* PbSnPd4Sc4 [P4/m]: PBEsol ΔEf -0.85 eV per atom
* SiSn [Fmmm], neutral interstitial Li atom, Si-rich limit, 48-atom supercell: LDA (remark: doubtful: it includes the strain energy of another functional's geometry) defect formation energy -0.50 eV
* AlIrNbLi [F-43m], neutral Li-on-Ir antisite defect, 32 atoms per supercell, pure elements as reference: PET-OMat-S (machine-learned potential) defect formation energy 4.51 eV
* Sn5Cu6Au [P-6m2], neutral Au-on-Sn antisite defect (site 3 of 3), 36 atoms per supercell, pure elements as reference: r2SCAN+SOC (remark: doubtful: it includes the strain energy of another functional's geometry) defect formation energy 0.41 eV
* CuNi [C2/m], (001) face, d_slab = 15.4 Å: PBEsol work function φ 4.45 eV
* Ag3Pd [P6_3/mmc]: r2SCAN average DOS within approximately ±0.2 eV of the Fermi level 0.272 states/eV per atom
* LaRhGe [I41md], (100) surface, 8.7 Å film: HSE06 calculated energy gap 0.00 eV
* ZnNiCoTi [F-43m], (110) face, d_slab = 8.1 Å: r2SCAN work function φ 4.47 eV
* Y5Co2Si [Fmmm], Hf substituting for Y (5-fold site), 1 in 20: optB88-vdW (remark: doubtful: it includes the strain energy of another functional's geometry) substitution energy 0.15 eV
* Hg2CdSeTe2 [Cmc2_1], (100) face, d_slab = 20.2 Å: PBEsol calculated minimum direct band gap 0.398 eV
* Ca3N2 [P-3m1], (10-11) surface, 14.8 Å film: HSE06 mean distance to the closest neighbouring atom 2.380 angstrom, slab thickness d between the centres of the outermost atoms 13.98 angstrom, shortest interatomic contact 2.283 angstrom
* Ti3SnO8 [Immm]: HSE06 direction-averaged hole mass mh (harmonic mean) 1.901 m_e, energy relative to the composition-weighted average of SnO2 and TiO2 in their P42/mnm forms 26.86 meV/atom
* CrLiKO4 [I-4]: PBEsol V/N 17.4 Å³/atom; vs measured: CrLiKO4 (Pna21): volume 15.01 Å³/atom (diffraction)
* Sn2CuAu [P3m1], Sb at the Sn position (site 1 of 8), on 1 of 24 sublattice sites: PBEsol substitution energy 0.26 eV
* delta-Pd2Al3 [P-3m1], Pb substituting for Pd, 8.33% Pb: r2SCAN+rVV10+SOC average DOS within approximately ±0.4 eV of the Fermi level 0.195 states/eV per atom
* MoV2 [I4/mmm], (110) face, d_slab = 6.4 Å: PBEsol calculated energy gap 0.00 eV
* In3CuPd4 [P4/mmm], Cd at the Pd position (8-fold site), on 1 of 16 sublattice sites: r2SCAN average DOS within approximately ±0.4 eV of the Fermi level 0.320 states/eV per atom
* VGaCGe, 2D sheet: MS2 (remark: doubtful) work function φ 4.16 eV
* In6PAs5 [R3]: r2SCAN cell length a 7.424 angstrom, unit-cell edge length c 21.13 angstrom
* RhRb2F6 [P-3m1], neutral interstitial Li atom, supercell size: 27 atoms: HSE06 calculated largest spacing between adjacent energy levels near the Fermi level 2.278 eV, calculated E_LUMO − E_HOMO 0.123 eV, total spin moment per cell 2 μB, maximum local spin moment 0.698 μB
* Pb2Ga19N9P12 [P1], dopants far apart: r2SCAN d_min(Pb–Pb) 6.489 angstrom
* rock-salt tin selenide, neutral Sn-on-Se antisite defect, supercell size: 32 atoms: r2SCAN total spin moment per cell 0.086 μB, maximum local spin moment 0.010 μB
* Ru5Rh3Pt2 [P3m1], Cu substituting for Rh (site 3 of 3), 8.33% Cu: r2SCAN cell length a 2.718 angstrom, unit-cell edge length c 21.76 angstrom, average distance from the impurity site to the 12 nearest atoms 2.698 angstrom, relative change in mean atomic volume -0.289 %
* Bi2Ni [Pa-3], (110) face, d_slab = 9.2 Å: LDA work function φ 4.34 eV
* ZnCaS2 [Pmmn]: PBEsol electron effective mass m* 0.48 m_e
* MoTaTe4, Sb at the Te position (site 2 of 4) in a sheet, on 1 of 24 sublattice sites: r2SCAN substitution energy 1.05 eV
* Al5Ti [C2/m], (010) face, d_slab = 8.5 Å: rev-vdW-DF2 work function φ 4.06 eV
* titanium orthosilicate (TiSiO4) [P6_3mc], neutral vacancy on the O sublattice (site 1 of 2), 36 atoms per supercell, pure elements as reference: PBEsol defect formation energy 5.67 eV
* BiIn2Te [Cmcm], (010) face, d_slab = 8.9 Å: r2SCAN (remark: doubtful) average DOS within approximately ±0.2 eV of the Fermi level 0.370 states/eV per atom
* Hg2CdZn3O6 [Cm]: r2SCAN maximum zone-centre phonon frequency ω_max of the modelled cell 668.2 cm-1, energy relative to the composition-weighted average of Cd2HgO3 and Zn2HgO3 in their R-3m forms 21.16 meV/atom
* Bi2AuSr [P4/nmm], (100) face, d_slab = 7.1 Å: r2SCAN+SOC (remark: doubtful: it includes the strain energy of another functional's geometry) γ_surf 0.50 J m⁻²
* YAgPb2S4 [P2/m]: MACE-MPA-0 (machine-learned potential) Hill shear modulus 20.58 GPa, E_VRH 55.18 GPa, maximum zone-centre phonon frequency ω_max of the modelled cell 253.6 cm-1, VRH Poisson's ratio 0.341, polycrystalline longitudinal sound velocity 3.677 km/s, polycrystalline shear wave velocity 1.807 km/s